| crystal | symmetry | system | theory | remark | result | measured |
|---|---|---|---|---|---|---|
| L12 CoNi3 | Pm-3m | (111) surface | RPBE | - | ΔE<sub>ads</sub> of undissociated N<sub>2</sub> at the RPBE level -0.25 eV | - |
| Y<sub>15</sub>Ag<sub>16</sub>ScSe<sub>32</sub> | P1, No. 1 | - | HSE06 | - | ρ<sub>calc</sub> 5.86 g cm⁻³; formation energy ΔE<sub>cp</sub> relative to the most competing phases 9 meV/atom | - |
| Ag<sub>2</sub>HgSiO<sub>4</sub> | Fmm2, No. 42 | - | HSE06 | - | calculated minimum direct band gap 1.51 eV; calculated E<sub>g</sub> (with SOC) 1.09 eV | - |
| Li<sub>2</sub>ZnSnS<sub>4</sub> | Pc, No. 7 | - | r²SCAN | - | high-frequency dielectric constant ε<sub>∞</sub> (r2SCAN) 4.64 | - |
| LaRuGa<sub>2</sub> | Pnma, No. 62 | neutral Ga-site vacancy (V<sub>Ga</sub>), Ga-rich limit | r²SCAN | - | E<sub>form</sub> 1.9 eV | - |
| (1 0 3)-oriented ScTi<sub>9</sub>N<sub>9</sub> surface | P-1, No. 2 | - | r²SCAN | - | work function Φ 2.8 eV | - |
| BiInO<sub>3</sub> | Pna2<sub>1</sub>, No. 33 | - | r2SCAN, Reuss's bound at 300 K | - | bulk modulus (Reuss bound) at 300 K calculated with r²SCAN 93.5 GPa | - |
| LiTiO<sub>2</sub> | I4<sub>1</sub>/amd, No. 141 | - | r²SCAN | - | calculated energy gap 0.0 eV | - |
| Cd<sub>5</sub>Al<sub>2</sub>Te<sub>8</sub> | I-4m2, No. 119 | - | the study of doping limits (r2SCAN+rVV10, against HSE06's band edges) | - | n-type dopability limit below the conduction-band minimum (CBM) 0.40 eV; lowest Fermi level attainable by p-type doping, referenced to the VBM 0.45 eV; lower of the n-type and p-type doping limits 0.40 eV | - |
| Ag<sub>2</sub>BeSiTe<sub>4</sub> | I-4, No. 82 | neutral Te-site vacancy (V<sub>Te</sub>), Te-rich limit | r2SCAN+rVV10 | - | E<sub>form</sub> 2.1 eV | - |
| (0 4 1)-oriented MoTc<sub>2</sub>B surface | Cmcm, No. 63 | - | r²SCAN | - | work function Φ 4.3 eV | - |
| CaNi6Zn6 | Immm | (010) surface, no spin | r²SCAN | - | specific surface energy 1.4 J/m2 | - |
| Mg<sub>3</sub>Te<sub>2</sub>Se | Cmc2<sub>1</sub>, No. 36 | - | G0W0 from r2SCAN | - | bandgap calculated with G0W0 4.15 eV | - |
| Cu2ZnIn2S5 | Cm | (010) surface, slab: large | the study of adsorption in HSE06 (starting from r2SCAN's structures) | - | HSE06-calculated sulfur adsorption energy ΔE_S 0.49 eV | - |
| MgSnAsP | I2<sub>1</sub>2<sub>1</sub>2<sub>1</sub>, No. 24 | - | r2SCAN+rVV10 | - | minimum site-exchange energy of two unlike atoms 0.84 eV | - |
| In<sub>24</sub>NbAs<sub>7</sub>O<sub>56</sub> | C2, No. 5 | - | r²SCAN | - | ΔH<sub>f</sub> -1.7 eV atom⁻¹ | - |
| (1 1 1)-oriented Heusler Ru<sub>2</sub>CrGe surface | - | - | r²SCAN | may be polar | specific surface energy 2.9 J/m2 | - |
| SrCa<sub>4</sub>Au<sub>2</sub>O<sub>8</sub> | I4/mmm, No. 139 | - | r²SCAN | - | ρ<sub>calc</sub> 6.27 g cm⁻³; formation energy ΔE<sub>cp</sub> relative to the most competing phases 61 meV/atom; cohesive energy per atom 4.87 eV atom⁻¹ | - |
| perovskite HoMnO<sub>3</sub> | - | - | HSE06 | 4f levels left out | calculated minimum direct band gap 2.80 eV | HoMnO3 (P63cm): optical gap 1.35 eV (powder, absorption edge) |
| hexagonal Na<sub>3</sub>Sb | - | - | r2SCAN+rVV10 | - | ρ<sub>calc</sub> 2.75 g cm⁻³; cohesive energy per atom 2.11 eV atom⁻¹ | density 2.67 g/cm³ (hexagonal, calculated from crystal structure) |
| Hf<sub>2</sub>CoPd | C2/m, No. 12 | - | r²SCAN | - | ρ<sub>calc</sub> 12.72 g cm⁻³; formation energy ΔE<sub>cp</sub> relative to the most competing phases 18 meV/atom; cohesive energy per atom 5.92 eV atom⁻¹; density of states at the Fermi level 0.44 per eV per atom | - |
| V<sub>5</sub>CAs<sub>3</sub> | P6<sub>3</sub>/mcm, No. 193 | - | r²SCAN | - | ρ<sub>calc</sub> 7.10 g cm⁻³; formation energy ΔE<sub>cp</sub> relative to the most competing phases 134 meV/atom; cohesive energy per atom 4.91 eV atom⁻¹; density of states at the Fermi level 0.59 per eV per atom | - |
| Bi<sub>3</sub>Se<sub>4</sub> | R-3m, No. 166 | - | r2SCAN+rVV10 | - | ρ<sub>calc</sub> 7.69 g cm⁻³; formation energy ΔE<sub>cp</sub> relative to the most competing phases 76 meV/atom; cohesive energy per atom 2.98 eV atom⁻¹; density of states at the Fermi level 0.37 per eV per atom | - |
| (1 0 0)-oriented ZrNiBi surface | F-43m, No. 216 | non-spin-polarized | r2SCAN+rVV10 | - | work function Φ 4.0 eV | - |
| C40 NbGe<sub>2</sub> | - | - | r²SCAN | - | K<sub>0</sub> 155 GPa | - |
| VBO4 | I-4 | neutral O vacancy, O-rich | r²SCAN | - | E<sub>form</sub> 4.1 eV | - |
| (1 1 1)-oriented MgCo surface | Fd-3m, No. 227 | - | r²SCAN | - | molecular H<sub>2</sub>O adsorption energy (DFT, r2SCAN) -0.78 eV | - |
| WO3 | P4/nmm | - | r²SCAN | - | net magnetization 0.0 Bohr magnetons per atom | - |
| tetragonal Ir2PrZn4 (110) | P4_2/mnm, #136 | - | r²SCAN | on (110), nearest to Ir | kinetic barrier to dissociative adsorption of H<sub>2</sub> gas with the r2SCAN meta-GGA 0.074 eV | - |
| (0 1 0)-oriented M-YTaO<sub>4</sub> surface | C2/c, No. 15 | atoms: as cut, against: SiC | band alignment (HSE06, as a correction to r2SCAN) | - | electron barrier height Φ<sub>e</sub> from cubic SiC calculated with HSE06 1.55 eV; valence-band discontinuity ΔE<sub>v</sub> seen by holes from cubic SiC (HSE06 hybrid functional) 1.93 eV; limiting injection barrier from cubic SiC (HSE06) 1.55 eV | - |
| SrAs<sub>2</sub>O<sub>4</sub> | C2/m, No. 12 | - | r2SCAN+rVV10 | - | atomic volume 17 A^3/atom | - |
| MgSb<sub>2</sub>(PO<sub>4</sub>)<sub>2</sub>(OH)<sub>2</sub> | P1, No. 1 | - | r²SCAN | - | ρ<sub>calc</sub> 3.73 g cm⁻³; formation energy ΔE<sub>cp</sub> relative to the most competing phases 70 meV/atom; cohesive energy per atom 4.68 eV atom⁻¹ | - |